PET-OMat-S (machine-learned potential) gives rock-salt europium sulfide [#225] (+1.6% uniaxial strain along [111]) a volume of 25.5 Å³ per atom. When unstrained EuS (Fm-3m) is measured, the volume is 26.58 Å³/atom (diffraction).